First-principles data

LDA predicts that rhombohedral H₂TaNbO₆ (R3̄) has a volume of 8.7 Å³/atom. LDA predicts that monoclinic Ir₂Al₉ intermetallic (P2₁/c) (uniaxial ε_[001] = -3.6%, ε⊥ = 0) has a DOS within ~0.4 eV of EF of 0.214 states/eV per atom. GGA-PBEsol predicts that zinc-blende ZnS (F4̄3m) (remark: without LO-TO splitting) has a highest optical phonon frequency at Γ of 282 1/cm. In the lab, ZnS (F-43m) shows a highest zone-centre phonon of 277 cm⁻¹ (Raman scattering at room temperature). PET-OMat-S (machine-learned potential) predicts that tetragonal tantalum telluride (TaTe₄) (P4/mcc) has a volume of 30.0 Å³/atom. In experiments on TaTe4 (P4cc), the volume is 28.89 Å³/atom (diffraction). r²SCAN predicts that orthorhombic zirconium tungsten nitride (ZrW₂N₃) (Immm) has a volume of 10.8 Å³/atom. r²SCAN gives CrSi2-type TaGe₂ ((101̄0) plane strained biaxially by -3%) a volume of 15.4 Å³/atom. As measured, unstrained TaGe2 (P6222) has a volume of 15.79 Å³/atom (diffraction). PBE+D3(BJ) predicts that trigonal ZrSSe (P3m1) (uniaxial strain ε = -2.4% along [112̄0]) has a volume of 22.7 Å³/atom. GGA-PBE gives monoclinic scandium indium nitride (ScInN₂) (Cm) a lattice constant a of 16.86 Å, a cell parameter along the b axis of 3.277 Å, a unit cell dimension c of 5.663 Å, a D_calc of 6.341 g cm⁻³, an average distance from each atom to its closest neighbor of 2.273 Å and a lattice angle β of the conventional cell of 109.4 degrees. LDA predicts that rhombohedral SbAlPAs (R3m) has a D_calc of 4.059 g cm⁻³, an average distance from each atom to its closest neighbor of 2.462 Å, a lattice constant a of 3.871 Å, a unit cell dimension c of 24.07 Å and a mean distance d_avg of the 4 nearest atoms from the Sb site of 2.865 Å. GGA-PBEsol gives monoclinic manganese cobalt antimonide (MnCoSb₄) (P2/m) (uniaxial strain ε = -1% along [100]) a magnetic moment per atom of 0.32 μB/atom. LDA predicts that tetragonal AlPbS₂F (P4/mmm) has a lowest zone-center optical phonon frequency (negative if imaginary) of -25.03 1/cm. TPSS predicts that monoclinic PtHfSe₂Te₂ (P2/m) (at a pressure of 3 GPa) has a calculated band gap of 0.00 eV. LDA predicts that hR6-CaSi₂ (remark: doubtful: it includes the strain energy of another functional's geometry) has an E_f of -0.44 eV/atom. Experiment gives CaSi2 (R-3m) a formation enthalpy of -151 kJ/mol (C12, 298 K). PET-OMat-S (machine-learned potential) predicts that antiperovskite InY₃C ((110) plane strained biaxially by -2.4%) has a volume of 22.9 Å³/atom. GGA-PBE predicts that Ta4Si3 (R3m) has a volume of 17.5 Å³/atom. SevenNet-l3i5 (machine-learned potential) gives HfZrTiN3 (Imm2) (+0.75% uniaxial strain along [100]) a volume of 11.3 Å³/atom. GGA-PBEsol gives an ultrathin sheet of gallium antimonide (GaSb) (cell parameters taken from AlSb) a calculated band gap of 0.00 eV. PET-OMAD-S (machine-learned potential) predicts that orthorhombic BiLi₂SbS₄ (Pmma) (at a pressure of 1 GPa) has a volume of 19.9 Å³/atom. PET-OMAD-S+D3(BJ) (machine-learned potential) predicts that monoclinic WSSe (Cm) (uniaxial strain ε = -1.5% along [010]) has a volume of 17.6 Å³/atom. MACE-MPA-0 (machine-learned potential) predicts that orthorhombic potassium scandium hafnium oxide (KScHf₂O₆) (Amm2) has a volume of 14.1 Å³/atom. MACE-MPA-0 (machine-learned potential) gives ScAlAs2 (P4/mmm) an E_f of -0.70 eV/atom. GGA-PBEsol gives an ultrathin sheet of tungsten sulfide (WS₂) (in-plane uniaxial ε = +2%, ⊥ shortest lattice translation) an average distance from each atom to its closest neighbor of 2.399 Å, a thickness between the outermost atoms of 3.117 Å, a minimum first-shell coordination distance d_min of W of 2.399 Å, a distance from tungsten to the furthest atom in its first coordination sphere of 2.415 Å and a transverse in-plane strain ε_trans of -0.384 %. PET-MAD-S 1.6 (machine-learned potential) predicts that Na4Au2SbAs (Amm2) has a lowest zone-center optical phonon frequency (negative if imaginary) of 45.69 1/cm. GGA-PBE predicts that Li5VP2O9 (I4/mcm) (-0.5% biaxial strain in the (100) plane) has a volume of 10.0 Å³/atom. PET-OMat-S (machine-learned potential) predicts that rhombohedral MnCdSeTe (R3̄m) (remark: doubtful: it relaxed to a cell whose proportions differ from the given one's by over 8%) has an E_f of -0.30 eV/atom. GGA-PBE predicts that cubic manganese tantalum oxide (Mn₂Ta₂O₇) (Fd3̄m) (under biaxial strain of +1.6% in the (001) plane, other dimensions fixed) (remark: not the ground state) has a hole effective mass (harmonic mean over directions) of 1.979 m0, a max. atomic spin moment ms of 4.559 Bohr magnetons, an energy difference ΔE with respect to the unstrained lattice of 6.292 meV atom⁻¹ and an average in-plane normal stress (+ tensile, − compressive) of 5.277 GPa. RPBE+D3 predicts that tetragonal lanthanum aluminum germanide (LaAlGe) (I4₁md) has a calculated band gap of 0.00 eV. As measured, it has a band gap of 0 eV (body-centred tetragonal, LaPtSi type, metallic, no gap). PBE+D3(BJ) gives trigonal ReWS₃Te (P3m1) a volume of 19.1 Å³/atom. GGA-PBEsol predicts that monoclinic sodium lithium fluoride (NaLi₂F₃) (P2/m) (remark: without LO-TO splitting) has a highest optical phonon frequency at Γ of 544 1/cm. PET-OMat-S (machine-learned potential) predicts that YGa3 (Pm-3m) has a volume of 19.8 Å³/atom. r²SCAN predicts that orthorhombic lanthanum chromium oxide (LaCrO₃) (Pnma) (remark: not the ground state; doubtful: it includes the strain energy of another functional's geometry) has an E_f of -3.17 eV/atom. As measured, it has a formation enthalpy of -1536 kJ/mol (298.15 K, from solid-state cell emf measured at 875-1175 K). RPBE predicts that trigonal vanadium molybdenum iodide (VMoI₆) (P3̄1m) (remark: doubtful: it includes the strain energy of another functional's geometry) has an E_f of -0.36 eV/atom.